C40 TaGe2
functional: PBE
V/N: 16 A^3/atom
experiment: volume 15.79 Å³/atom (diffraction)

monoclinic InSe
functional: PBE+D3(BJ)
V/N: 26 A^3/atom

ferroelectric LiNbO3 (R3c)
functional: LDA
V/N: 10 A^3/atom
experiment: volume 10.62 Å³/atom (293 K, diffraction)

AlB2-type HfB2 (P6/mmm)
functional: PBEsol
V/N: 10 A^3/atom
experiment: volume 9.90 Å³/atom (diffraction)

BN (P-6m2)
functional: LDA
V/N: 8 A^3/atom
experiment: BN (F-43m): volume 5.91 Å³/atom (diffraction)

Sc2GeSiO7 (Cm)
functional: PBEsol
V/N: 12 A^3/atom

ordered Sb2Se1.5Te1.5 (C2/m)
functional: MACE-MPA-0+D3(BJ) (machine-learned potential)
V/N: 29 A^3/atom

B20 RuGe (P213)
functional: PBE
V/N: 15 A^3/atom

Sr2ZrSnO6 (P4/mmm)
functional: r2SCAN
V/N: 14 A^3/atom

marcasite-type FeSe2
functional: PBEsol
V/N: 16 A^3/atom
experiment: volume 16.58 Å³/atom (diffraction)

YScGeSiO7 (P1)
functional: MACE-MPA-0+D3(BJ) (machine-learned potential)
V/N: 13 A^3/atom

ordered Hf0.5Zr0.5S2 (C2/m)
functional: LDA
V/N: 21 A^3/atom